Simulation summary

ordered Ba$_{0.25}$Sr$_{0.75}$AuSb (C2/m) / PBEsol / volume: 28.0 Å³/atom
Zr3Sn (Pmmn) / PBEsol / volume: 21.7 Å³/atom [expt.: Zr3Sn (Pm-3n): volume = 22.31 Å³/atom (diffraction)]
ordered Ba$_{0.5}$Sr$_{0.5}$InN (Imma) / r2SCAN / density: 5.950 g/cm³ / mean distance to the nearest neighbour: 2.265 Å / lattice constant a: 5.620 Å / lattice constant b: 5.700 Å / lattice constant c: 16.82 Å / mean distance from Sr to its 5 nearest neighbours: 2.790 Å
La$_{4}$CuZn (P4/mmm) / HSE06 (remark: without LO-TO splitting) / highest zone-center phonon: 125 cm-1